{"compound": "Rb2Al2Se3S", "space_group": "P1", "method": "r²SCAN", "atomic volume [Å^3/atom]": 31}
{"compound": "Li4SnSiS6", "space_group": "P1", "method": "HSE06", "atomic volume [Å^3/atom]": 21}
{"compound": "La6SeSO6", "space_group": "R3", "method": "HSE06", "atomic volume [Å^3/atom]": 21}
{"compound": "Tl5BiSe4", "space_group": "C2/m", "method": "r²SCAN", "atomic volume [Å^3/atom]": 32}
{"compound": "Sr2ZnO2I2", "space_group": "I4/mmm", "method": "r2SCAN+D3(BJ)", "atomic volume [Å^3/atom]": 23}
{"compound": "Rb2TiBr2Cl4", "space_group": "I4/mmm", "method": "HSE06", "atomic volume [Å^3/atom]": 31}
{"compound": "SrMgAu2Zn2", "space_group": "P-3m1", "method": "PET-OMAD-S (machine-learned potential)", "atomic volume [Å^3/atom]": 21}
{"compound": "GaBSi4P2", "space_group": "I-4", "method": "PBEsol+D3", "atomic volume [Å^3/atom]": 17}
{"compound": "Nb3Ru", "space_group": "Cmcm", "method": "SevenNet-0 (machine-learned potential)", "atomic volume [Å^3/atom]": 17}
{"compound": "CaZn", "space_group": "Pm-3m", "method": "PBEsol", "atomic volume [Å^3/atom]": 24}
{"compound": "Fe2Ga", "space_group": "P21/m", "method": "PBEsol", "remark": "doubtful: it relaxed to a cell whose proportions differ from the given one's by over 8%", "atomic volume [Å^3/atom]": 12}
{"compound": "MgCd2Se3", "space_group": "C2", "method": "HSE06", "atomic volume [Å^3/atom]": 25}
{"compound": "In3GaAs3P", "space_group": "P4/mmm", "method": "PBEsol", "atomic volume [Å^3/atom]": 21}
{"compound": "HfTi2Sb", "space_group": "Cmcm", "method": "PBEsol", "atomic volume [Å^3/atom]": 19}
{"compound": "Sc5Co", "space_group": "P-1", "method": "r²SCAN", "atomic volume [Å^3/atom]": 22}
{"compound": "Cd2AgInS4", "space_group": "Cm", "method": "r²SCAN", "atomic volume [Å^3/atom]": 25}
{"compound": "Hf2ZrVMn2Si4", "space_group": "Cm", "method": "PBEsol", "atomic volume [Å^3/atom]": 15}
{"compound": "InGaAl2O6", "space_group": "C2/c", "method": "PBEsol", "atomic volume [Å^3/atom]": 12}
{"compound": "Sc3Rh2Al", "space_group": "P4/mmm", "method": "MACE-MPA-0 (machine-learned potential)", "atomic volume [Å^3/atom]": 18}
{"compound": "tetragonal InTe", "space_group": "I4/mcm", "measured": "InTe (Fm-3m): volume = 29.22 Å³/atom (diffraction)", "method": "rSCAN", "atomic volume [Å^3/atom]": 33}
{"compound": "CeCoGeH", "space_group": "P4/nmm", "measured": "volume = 15.78 Å³/atom (diffraction)", "method": "r²SCAN", "atomic volume [Å^3/atom]": 15}
{"compound": "Co4Se7S", "space_group": "R3", "method": "r²SCAN", "atomic volume [Å^3/atom]": 16}
{"compound": "Ba2SrZn3O6", "space_group": "C2", "method": "HSE06", "atomic volume [Å^3/atom]": 16}
{"compound": "CsNiAs", "space_group": "P-1", "method": "PET-OMat-S (machine-learned potential)", "atomic volume [Å^3/atom]": 31}
{"compound": "Ta3W3SiGe2", "space_group": "P-6", "method": "r2SCAN-L", "atomic volume [Å^3/atom]": 16}
{"compound": "K2MgCoH6", "space_group": "P-3m1", "method": "PBEsol", "atomic volume [Å^3/atom]": 14}
{"compound": "BaCa2PSb", "space_group": "P4mm", "method": "r²SCAN", "atomic volume [Å^3/atom]": 38}
{"compound": "MnFe3", "space_group": "I4/mmm", "method": "PBEsol", "remark": "doubtful", "atomic volume [Å^3/atom]": 10}
{"compound": "BaSr2Fe2O6", "space_group": "I4/mmm", "method": "rigid-ion Morse (force field)", "remark": "not the ground state", "atomic volume [Å^3/atom]": 15}
{"compound": "Mo3AsP2", "space_group": "R32", "method": "MS0", "atomic volume [Å^3/atom]": 15}
{"compound": "BiI2Br", "space_group": "P1", "method": "SCAN+rVV10", "atomic volume [Å^3/atom]": 41}
{"compound": "KNaSr2Br6", "space_group": "R3", "method": "r²SCAN", "atomic volume [Å^3/atom]": 36}